Simulation summary

Crystal	Symmetry	Case	Functional	Remark	Result	experiment
NaCu3Se2	P-3m1	-	HSE06	-	enthalpy of formation -0.49 eV atom⁻¹	-
SrSiN2	I-42d	-	DD-PBE0	-	theoretical energy gap 5.08 eV	SrSiN2 (P21/c): band gap 4.2 eV (powder, diffuse reflectance)
cubic VAu₇	Fm3̄m	-	PBEsol	-	bulk modulus B0 169 GPa	-
trigonal tin ditelluride (SnTe₂)	P3̄m1	-	BEEF-vdW	-	enthalpy of formation -0.10 eV atom⁻¹	-
HfRuI6	P-31m	+1.5% biaxial strain in the (0001) plane	r2SCAN+D3(BJ)	-	minimum optical phonon frequency ω_min at the Γ point (imaginary modes negative) -48.20 1/cm	-
3R-MoSSe	R3m	biaxially strained by +1.5% in the (0001) plane	evGW0@PBEsol	doubtful: the step to a band edge, which was taken from another method's bands, may not hold here	theoretical energy gap 1.08 eV	MoSSe (Janus 1H monolayer, P3m1): optical gap 1.75 eV (monolayer, 77 K, photoluminescence)
Ti2VC2	R-3m	-	LDA	-	enthalpy of formation -0.69 eV atom⁻¹	-
tetragonal CdY₂Ag	P4/mmm	-	PET-MAD-S 1.6 (machine-learned potential)	-	Voigt–Reuss–Hill shear modulus 29.21 GPa; E_VRH 75.98 GPa; elastic constant C11 90.24 GPa; elastic constant C12 49.30 GPa; elastic constant C13 50.71 GPa; elastic constant C33 89.79 GPa	-
monoclinic HfPtSn₂S₈	C2/m	-	LDA	-	theoretical smallest direct gap 0.732 eV	-
rhombohedral ordered Sn₀.₂₅Ge₀.₇₅O	R3	-	HSE06	-	frequency of the highest optical mode at Γ in the computed cell 506.6 1/cm; mixing enthalpy with respect to P213 SnO and P213 GeO -7.657 meV atom⁻¹	-
orthorhombic copper dialuminide (CuAl₂)	Cmcm	-	LDA	-	N(E) within ~0.2 eV of EF 0.334 states/eV per atom	-
orthorhombic ScGa₂N₃	Immm	-	r2SCAN	-	average volume per atom 10.2 Å³/atom	-
monoclinic KNaCdO₂	C2/m	-	MACE-MPA-0 (machine-learned potential)	-	average volume per atom 18.0 Å³/atom	-
Sn5SSe3Te	R3m	-	r2SCAN	without LO-TO splitting	highest-frequency Γ mode without LO–TO splitting 205 1/cm	-
tetragonal HfTiNbGa	P4mm	-	HSE06	-	Debye temperature from elastic constants 264.9 K	-
triclinic ordered MgSb₁.₂₅As₀.₇₅	P1	-	WC	-	electron effective mass 0.45 m_e	-